First-principles data

Q: What does HSE06@PBE give for Pb₆W₂O₁₀Br₃Cl in Amm2, orthorhombic ([001] axis strained uniaxially by +2%)?
A: The computed VBM–CBM gap is 3.59 eV.

Task: estimate the r2SCAN result for LaTaO₄ in P4̄m2, tetragonal (remark: doubtful).
Answer: directional harmonic mean hole mass ⟨1/m_h*⟩⁻¹ 6.791 m₀

Q: What does MEAM (force field) give for B2 MgY in Pm3̄m, cubic (relaxed from Pmma)?
A: The V/N is 26.6 Å3/atom.
In experiments on it, the volume is 27.20 Å³/atom (diffraction).

Task: estimate the r2SCAN result for ordered Cd₀.₇₅Hg₀.₂₅Se in R3̄m, rhombohedral.
Answer: V/N 23.2 Å3/atom

Q: What does rev-vdW-DF2 give for MnSnCl6 in R3?
A: The effective mass of electrons is 1.13 m₀.

Q: What does PBEsol give for Cd₂ZnTe₃ in Cmc2₁, orthorhombic?
A: The effective mass of electrons is 0.07 m₀.

Task: estimate the PBEsol result for Au₂CuIn₃Sn₆ in P3m1, trigonal (ε_biax = -0.8% in the (0001) plane).
Answer: average DOS within approximately ±0.4 eV of the Fermi level 0.445 states/eV per atom and ⟨σ_∥⟩ (tension positive) -0.752 GPa

Q: What does rev-vdW-DF2 give for 2H-Ge ([112̄0] axis strained uniaxially by +3%)?
A: The V/N is 24.7 Å3/atom.
Measurements on unstrained Ge (Fd-3m) find a volume of 22.64 Å³/atom (298 K, diffraction).

Task: estimate the PBE result for RuCo₂NiSi₈ in P4/mmm, tetragonal (4 GPa).
Answer: average DOS within approximately ±0.4 eV of the Fermi level 0.343 states/eV per atom

Task: estimate the PBEsol result for hexagonal diamond Si.
Answer: Hill-averaged shear modulus G_H 60.06 GPa, modulus of elasticity (Hill average) 148.5 GPa, single-crystal elastic constant C11 184.2 GPa, single-crystal elastic constant C12 54.60 GPa and single-crystal elastic constant C13 38.94 GPa
Experimentally, Si (Fd-3m) has a shear modulus of 66.6 GPa (isotropic aggregate from single-crystal elastic constants). Experimentally, Si (diamond cubic, Fd-3m) has a Young's modulus of 179 GPa (298 K).

Task: estimate the PBE result for SnPbGe₂ in Pmm2, orthorhombic ([001] axis strained uniaxially by +1.6%).
Answer: distance from Sn to its farthest first-shell neighbor 2.930 Å and mean transverse normal strain -0.531 %

Task: estimate the GLLB-SC result for ScGaN2 in P-4m2 (+4.5% uniaxial strain along [100], other dimensions held).
Answer: computed VBM–CBM gap 3.14 eV

Task: estimate the PBE result for CoNiGeSi in P2₁, monoclinic (ε_biax = +0.8% in the (001) plane).
Answer: V/N 12.0 Å3/atom

Q: What does MACE-MPA-0 (machine-learned potential) give for KBiHf₂O₆ in Amm2, orthorhombic?
A: The bulk modulus is 135 GPa.

Task: estimate the Tersoff (force field) result for ordered Si₀.₅Ge₀.₅ in I4̄m2, tetragonal (ε_biax = -2.4% in the (001) plane).
Answer: ΔE vs. the undeformed cell 11.82 meV per atom and ⟨σ_∥⟩ (tension positive) -3.767 GPa

Task: estimate the WC result for HfMo₃N₄ in P2/m, monoclinic.
Answer: average DOS within approximately ±0.2 eV of the Fermi level 0.429 states/eV per atom

Task: estimate the PBEsol result for an atomically thin sheet of SnSeTe (isotropic in-plane strain of +2.4%).
Answer: lowest zone-center optical phonon frequency (negative if imaginary) 79.51 cm⁻¹

Q: What does HSE06@PBE give for InCl in Cmcm, orthorhombic ([010] axis strained uniaxially by +1.2%)?
A: The computed minimum direct band gap is 1.531 eV.

Q: What does GW (G0W0 from PBE) give for Pb₂ZrTiO₆ in Pmm2, orthorhombic (ε_biax = +1.5% in the (010) plane)?
A: The computed minimum direct band gap is 3.591 eV.

Q: What does LAK give for T2-Ta₅B₂Si?
A: The computed VBM–CBM gap is 0.00 eV.

Task: estimate the PBEsol result for SnFeGe in Ima2 (spins alternating (100) planes).
Answer: computed VBM–CBM gap 0.00 eV

Task: estimate the PBEsol result for NbSi4C5 in I-4m2.
Answer: V/N 11.1 Å3/atom

Q: What does rigid-ion Morse (force field) give for TiSi₂O₆ in C222, orthorhombic ([010] axis strained uniaxially by -2.4%)?
A: The V/N is 15.4 Å3/atom.

Q: What does LDA give for Cs₄SnPI₃ in P6̄m2, hexagonal ([0001] axis strained uniaxially by +0.5%)?
A: The computed VBM–CBM gap is 0.00 eV.